Calculated properties

ordered GaTe0.5Se0.5 in R3m, biaxial ε∥ = +1%, (0001) plane; PBE+D3(BJ); cell length a 3.977 Å; cell parameter along the c axis 24.10 Å; ρ 5.221 g/cc; mean nearest-neighbour distance 2.519 Å; shortest Te nearest-neighbour distance 2.647 Å; maximum distance from Te to its first-shell neighbors 2.647 Å
MoSnO4 in Cmmm, biaxial ε∥ = +1.5%, (001) plane; PBE; cell length a 6.838 Å; length of lattice vector b 6.858 Å; cell parameter along the c axis 3.191 Å; ρ 6.185 g/cc; mean nearest-neighbour distance 2.059 Å; shortest Sn nearest-neighbour distance 2.100 Å
Sc2YLaO6 in R32, P = 8 GPa; PBE; cell length a 5.657 Å; cell parameter along the c axis 13.52 Å; ρ 5.501 g/cc; mean nearest-neighbour distance 2.101 Å; shortest Sc nearest-neighbour distance 2.053 Å; maximum distance from Sc to its first-shell neighbors 2.078 Å
WSSe in P-6m2, 30% unlike-species pairs, P-6m2 ordering; PBE+D3(BJ); cell length a 3.214 Å; cell parameter along the c axis 12.46 Å; ρ 8.780 g/cc; mean nearest-neighbour distance 2.473 Å
CrNiAs2Se6 in C2; rev-vdW-DF2; cell length a 6.462 Å; length of lattice vector b 11.19 Å; cell parameter along the c axis 6.421 Å; ρ 5.551 g/cc; mean nearest-neighbour distance 2.455 Å; β angle of the conventional unit cell 108.9 °
CdHgSSe in R3m, at 4 GPa; PBEsol; cell length a 4.148 Å; cell parameter along the c axis 20.34 Å; ρ 6.972 g/cc; mean nearest-neighbour distance 2.518 Å; shortest Hg nearest-neighbour distance 2.493 Å; maximum distance from Hg to its first-shell neighbors 2.588 Å
CdI2-type MgI2 in P-3m1, +2.4% biaxial strain in the (0001) plane; PBE+D3(BJ); cell length a 4.220 Å; cell parameter along the c axis 6.732 Å; ρ 4.449 g/cc; mean nearest-neighbour distance 2.938 Å; shortest I nearest-neighbour distance 2.938 Å; maximum distance from I to its first-shell neighbors 2.938 Å; vs experiment: unstrained MgI2 (P-3m1): a = 4.154, c = 6.862 Å (150 K, diffraction), density = 4.4 g/cm³
Cd3F2Br2Cl2 in Fmmm, [001] axis strained uniaxially by -1%; PBE; cell length a 8.627 Å; length of lattice vector b 10.84 Å; cell parameter along the c axis 11.47 Å; ρ 3.753 g/cc; mean nearest-neighbour distance 2.407 Å; shortest F nearest-neighbour distance 2.157 Å
Sn4ZnCdO10 in Amm2; r2SCAN; cell length a 10.54 Å; length of lattice vector b 3.939 Å; cell parameter along the c axis 10.53 Å; ρ 6.172 g/cc; mean nearest-neighbour distance 2.030 Å; shortest Cd nearest-neighbour distance 2.145 Å
VTa5N6 in P-6, [1-100] axis strained uniaxially by +1%; r2SCAN; cell length a 5.206 Å; cell parameter along the c axis 5.736 Å; ρ 12.91 g/cc; mean nearest-neighbour distance 2.071 Å; shortest N nearest-neighbour distance 2.031 Å; maximum distance from N to its first-shell neighbors 2.169 Å
SnPbI6 in R3; PBE+D3(BJ); cell length a 7.565 Å; cell parameter along the c axis 19.80 Å; ρ 5.521 g/cc; mean nearest-neighbour distance 2.947 Å; shortest Sn nearest-neighbour distance 2.907 Å; maximum distance from Sn to its first-shell neighbors 2.918 Å
Al6Cu4CoRu in P2/m, P = 6 GPa; PBEsol; cell length a 4.824 Å; length of lattice vector b 4.649 Å; cell parameter along the c axis 6.953 Å; ρ 6.137 g/cc; mean nearest-neighbour distance 2.451 Å; shortest Al nearest-neighbour distance 2.337 Å
PtMnSr3O6 in R-3c; PBE+U; cell length a 9.747 Å; cell parameter along the c axis 11.44 Å
titanium orthosilicate in Cmmm, biaxial ε∥ = -1.5%, (010) plane; PBEsol; cell length a 6.145 Å; length of lattice vector b 6.313 Å; cell parameter along the c axis 2.744 Å; ρ 4.366 g/cc; mean nearest-neighbour distance 1.801 Å; shortest Ti nearest-neighbour distance 1.889 Å
ordered CdSe0.5Te0.5 in Pmc2_1; PBEsol; cell length a 4.458 Å; length of lattice vector b 7.681 Å; cell parameter along the c axis 7.276 Å; ρ 5.750 g/cc; mean nearest-neighbour distance 2.685 Å; minimum Cd–neighbor distance d_min 2.642 Å
Hf2ZrTiO8 in Pmm2; PBEsol; cell length a 3.515 Å; length of lattice vector b 7.053 Å; cell parameter along the c axis 5.154 Å; ρ 8.112 g/cc; mean nearest-neighbour distance 1.994 Å
GaVMg2O5 in Cc; PBE+U; cell length a 14.85 Å; length of lattice vector b 5.381 Å; cell parameter along the c axis 5.361 Å; β angle of the conventional unit cell 110.8 °
W3Ta in P2/m; PBE; cell length a 2.786 Å; length of lattice vector b 4.540 Å; cell parameter along the c axis 5.324 Å; ρ 18.35 g/cc; mean nearest-neighbour distance 2.774 Å; β angle of the conventional unit cell 100.2 °
Co13Fe4Nd2 in R3m; PBE; cell length a 8.404 Å; cell parameter along the c axis 12.28 Å
Mo2W2S3Se5 in P3m1, biaxial ε∥ = +1.6%, (0001) plane; PBE+D3(BJ); cell length a 3.283 Å; cell parameter along the c axis 24.84 Å; ρ 7.525 g/cc; mean nearest-neighbour distance 2.481 Å; shortest W nearest-neighbour distance 2.427 Å; maximum distance from W to its first-shell neighbors 2.544 Å
Ti3C2Ge MAX phase, biaxial ε∥ = +0.75%, (0001) plane; PBEsol; cell length a 3.086 Å; cell parameter along the c axis 17.65 Å; ρ 5.481 g/cc; mean nearest-neighbour distance 2.207 Å; shortest C nearest-neighbour distance 2.080 Å; maximum distance from C to its first-shell neighbors 2.185 Å; vs experiment: unstrained Ti3C2Ge (312 MAX phase, P63/mmc): density = 5.6 g/cm³; unstrained Ti3C2Ge (P63/mmc): a = 3.07, c = 17.76 Å
AlBNP in P3m1, biaxial ε∥ = -2%, (0001) plane; PBEsol; cell length a 3.092 Å; cell parameter along the c axis 5.339 Å; ρ 3.110 g/cc; mean nearest-neighbour distance 1.751 Å; shortest B nearest-neighbour distance 1.590 Å; maximum distance from B to its first-shell neighbors 1.590 Å
8H-ZnS in P63mc, +0.8% biaxial strain in the (0001) plane; r2SCAN; cell length a 3.839 Å; cell parameter along the c axis 24.78 Å; ρ 4.091 g/cc; mean nearest-neighbour distance 2.337 Å; shortest Zn nearest-neighbour distance 2.335 Å; maximum distance from Zn to its first-shell neighbors 2.345 Å; vs experiment: unstrained ZnS (8H, P63mc): a = 3.82, c = 24.96 Å; unstrained ZnS (wurtzite, P63mc): density = 4.087 g/cm³ (298 K, artificial, 0.15% Fe total impurity)
In6AlAs5Sb2 in Cm, -1% uniaxial strain along [010]; PBEsol; cell length a 14.47 Å; length of lattice vector b 4.307 Å; cell parameter along the c axis 13.09 Å; ρ 5.460 g/cc; mean nearest-neighbour distance 2.614 Å; shortest Sb nearest-neighbour distance 2.670 Å
ordered In0.6Ga0.4P in R3m, biaxial ε∥ = -3%, (0001) plane; PBEsol; cell length a 3.910 Å; cell parameter along the c axis 50.41 Å; ρ 4.768 g/cc; mean nearest-neighbour distance 2.401 Å; shortest In nearest-neighbour distance 2.470 Å; maximum distance from In to its first-shell neighbors 2.535 Å
LaCeBr6 in P-6, -1.5% uniaxial strain along [0001]; PBE; cell length a 8.267 Å; cell parameter along the c axis 4.344 Å; ρ 4.898 g/cc; mean nearest-neighbour distance 3.056 Å; shortest La nearest-neighbour distance 3.065 Å; maximum distance from La to its first-shell neighbors 3.301 Å
ordered HfS0.4Se1.6 in P-3m1, biaxial ε∥ = -1.5%, (0001) plane; PBE+D3(BJ); cell length a 3.639 Å; cell parameter along the c axis 30.23 Å; ρ 7.609 g/cc; mean nearest-neighbour distance 2.620 Å; shortest S nearest-neighbour distance 2.530 Å; maximum distance from S to its first-shell neighbors 2.530 Å
TiSiC2 in R3m; PBEsol; cell length a 3.169 Å; cell parameter along the c axis 15.99 Å; ρ 3.580 g/cc; mean nearest-neighbour distance 1.928 Å; shortest Ti nearest-neighbour distance 1.991 Å; maximum distance from Ti to its first-shell neighbors 2.068 Å
HfOS in P213; PBE; cell length a 5.714 Å; ρ 8.066 g/cc; mean nearest-neighbour distance 2.252 Å; vs experiment: a = 5.682 Å (single crystal, X-ray diffraction)
ordered Ta0.5Nb0.5N in P-6m2; PBE; cell length a 2.977 Å; cell parameter along the c axis 5.597 Å; ρ 11.67 g/cc; mean nearest-neighbour distance 2.214 Å
CoNi3Ge2Si2 in Pm, -2.25% biaxial strain in the (001) plane; PBE; cell length a 5.192 Å; length of lattice vector b 3.240 Å; cell parameter along the c axis 5.971 Å; ρ 7.216 g/cc; mean nearest-neighbour distance 2.298 Å; shortest Ge nearest-neighbour distance 2.315 Å
AlSr2SbO6 in Fm-3m, P = 5 GPa; PBE; cell length a 7.789 Å; ρ 5.904 g/cc; mean nearest-neighbour distance 2.087 Å; shortest Sb nearest-neighbour distance 1.983 Å; maximum distance from Sb to its first-shell neighbors 1.983 Å; volumetric strain -2.988 %